DFT-PBE gives LiMo$_3$S$_6$ (lithium molybdenum sulfide) (P$\bar{3}$m1) (P = 1.5 GPa) a DOS within ~0.2 eV of E$_F$ of 0.550 states/eV per atom. LAK predicts that the Ta-Nb compound TaNb$_2$ (Fmmm) has a DOS within ~0.2 eV of E$_F$ of 1.315 states/eV per atom and a mean carrier speed at the Fermi energy of 4.942 10⁵ m/s. DFT-r2SCAN gives GaB4N5 (R3m) (+1% biaxial strain in the (10-10) plane) a direction-averaged hole mass m$_h$ (harmonic mean) of 0.888 m₀, a strain-induced change in total energy of 3.261 meV/atom and a half-trace of the in-plane stress tensor (compression negative) of 7.964 GPa. DFT-HSE06 predicts that Cs$_2$TlFeF$_6$ (cesium thallium iron fluoride) (Fm$\bar{3}$m) has a highest spin moment of any atom of 4.338 Bohr magnetons. MACE-MPA-0 (machine-learned potential) predicts that CrTaS$_4$ (chromium tantalum sulfide) (Cmmm) (under uniaxial strain of -0.75% in the [010] direction) has a strain-induced change in total energy of 0.475 meV/atom and a uniaxial tensile stress (negative in compression) of -1.076 GPa. PET-OMAD-S (machine-learned potential) predicts that ZrTiNbN3 (Imm2) (-0.75% uniaxial strain along [100]) has a strain-induced change in total energy of 0.530 meV/atom and a uniaxial tensile stress (negative in compression) of -2.234 GPa. PET-OMAD-S (machine-learned potential) predicts that MgZn3O4 (P3m1) (+2% biaxial strain in the (0001) plane) has a strain-induced change in total energy of 5.930 meV/atom and a half-trace of the in-plane stress tensor (compression negative) of 3.875 GPa. HSEsol gives an atomically thin sheet of InTaPCl (+1.5% equibiaxial in-plane strain) a theoretical band gap of 0.00 eV. PBE+D3 gives an atomically thin sheet of As$_2$Se$_3$ (+2.4% equibiaxial in-plane strain) a strain-induced change in total energy of 4.384 meV/atom and a mean normal membrane stress (tension positive) of 0.639 N/m. Experiment gives unstrained AgGaO2 (3-layer polytype, R-3m) a highest zone-centre phonon of 674 cm⁻¹ (powder, Raman). PET-OMat-S+D3(BJ) (machine-learned potential) predicts that AgGaO$_2$ (silver gallium oxide) (R$\bar{3}$m) (at the lattice parameters of AgInO$_2$) (remark: without LO-TO splitting) has an ω$_{max}$(Γ) of 501 cm^-1. DFT-PBEsol predicts that the Fe-Co-Pd compound FeCo$_5$Pd$_2$ (P3m1) has a DOS within ~0.2 eV of E$_F$ of 0.893 states/eV per atom, a spin polarisation near the Fermi level of -54.52 % and a highest spin moment of any atom of 2.607 Bohr magnetons. As measured, GeS0.5Se0.5 (alloy, Pnma) has a smallest direct gap of 1.38 eV (polarised absorption and photoreflectance). GW (G0W0 from PBE) predicts that ordered GeS$_{0.5}$Se$_{0.5}$ (Pmn2$_1$) has a theoretical minimum direct energy gap of 1.450 eV. DFT-PBEsol predicts that PbAl$_2$HfO$_6$ (lead aluminum hafnium oxide) (Imm2) has a direction-averaged hole mass m$_h$ (harmonic mean) of 1.226 m₀. DFT (LDA) gives GeTaCSn (P3m1) an enthalpy of formation of 0.38 eV per atom. PBE+D3(BJ) gives Nb$_3$VS$_4$Se$_4$ (P$\bar{3}$m1) an atomic volume of 19.0 Å3/atom. DFT-PBEsol predicts that InGaAlN$_3$ (indium gallium aluminum nitride) (Cc) ((100) plane strained biaxially by -1.2%) has a lattice constant a of 9.916 Å, a unit cell dimension b of 5.590 Å, a unit cell dimension c of 5.209 Å, a density of 5.832 g/cm³, an average nearest-neighbor distance ⟨d$_{NN}$⟩ of 1.935 Å and a shortest N–neighbor distance in the first coordination shell of 1.881 Å. GFN1-xTB (tight binding) gives PbGe$_2$Si$_5$ (R3m) a theoretical band gap of 0.00 eV. DFT-PBEsol predicts that the Nb-Co-Cu compound NbCoCu (Imma) ((001) plane strained biaxially by -0.8%) has a lattice constant a of 4.641 Å, a unit cell dimension b of 4.804 Å, a unit cell dimension c of 6.812 Å, a density of 9.420 g/cm³, an average nearest-neighbor distance ⟨d$_{NN}$⟩ of 2.485 Å and a shortest Cu–neighbor distance in the first coordination shell of 2.320 Å. PET-OMat-S (machine-learned potential) gives LaAl$_7$N$_8$ (lanthanum aluminum nitride) (P4/mmm) a Voigt–Reuss–Hill shear modulus of 56.69 GPa, a Young's modulus (Voigt–Reuss–Hill average) of 151.5 GPa, a single-crystal elastic constant C11 of 366.9 GPa, a single-crystal elastic constant C12 of 5.96 GPa, a single-crystal elastic constant C13 of 99.72 GPa and a single-crystal elastic constant C33 of 246.9 GPa. DFT-PBEsol predicts that Mg$_2$ZnO$_3$ (magnesium zinc oxide) (P$\bar{3}$m1) (under uniaxial strain of +1.6% in the [0001] direction) (remark: without LO-TO splitting) has an ω$_{max}$(Γ) of 605 cm^-1. Measurements on AlSb (F-43m) find a volume of 28.86 Å³/atom (diffraction). DFT-PBE gives wurtzite AlSb an atomic volume of 30.2 Å3/atom. DFT-PBEsol gives Ba$_2$PbZrO$_6$ (barium lead zirconium oxide) (P4/mmm) an enthalpy of formation of -2.62 eV per atom. DFT-r2SCAN predicts that TiWCSi (R3m) has a DOS within ~0.2 eV of E$_F$ of 0.688 states/eV per atom and a mean carrier speed at the Fermi energy of 3.935 10⁵ m/s. DFT-r2SCAN gives the Cu-Sn compound Cu$_6$Sn$_5$ (C2/c) (+3% biaxial strain parallel to (001), zero out-of-plane strain) an average nearest-neighbor distance ⟨d$_{NN}$⟩ of 2.639 Å, a shortest Cu–neighbor distance in the first coordination shell of 2.578 Å and a distance from Cu to its farthest first-shell neighbor of 2.927 Å.